DFT results

K2PdBr4 (dipotassium tetrabromopalladate) [#123] | revPBE | volume per atom: 38.3 Å^3/atom [experimental value: volume = 33.79 Å³/atom (diffraction)]
TaNbP2O10 [P4mm] | DFT-r2SCAN | volume per atom: 12.0 Å^3/atom
ZnTe (zinc telluride), (110) surface plane, 8.6 Å film | LDA+U (remark: doubtful: it includes the strain energy of another functional's geometry) | surface energy per unit area: 0.45 J m-2 [experimental value: surface energy = 0.56 J/m² ((110) face, fracture energy, fracture experiments)]
Ta3NbC4 [#221] | DFT-r2SCAN | bulk modulus K: 333 GPa
GeSi5N8 [#6], S_{N} (site 5 of 8), 1 in 16 | DFT-PBE | substitutional energy: 4.37 eV
CoNiGeSi [#31], (010) surface plane, 10.5 Å film | DFT-PBEsol | average nearest-neighbor distance ⟨d_NN⟩: 2.290 Å | slab thickness between the outermost nuclei: 9.807 Å | minimum interatomic distance: 2.232 Å
TiTaRu2 [#225] | PET-OMat-S (machine-learned potential) | volume per atom: 15.3 Å^3/atom
InGaSbBi [#160], neutral V_{In}, 28-atom cell | DFT-PBEsol | mean outward NN displacement Δr around the defect: -0.531 Å | maximum displacement of a host atom from its unrelaxed position: 0.606 Å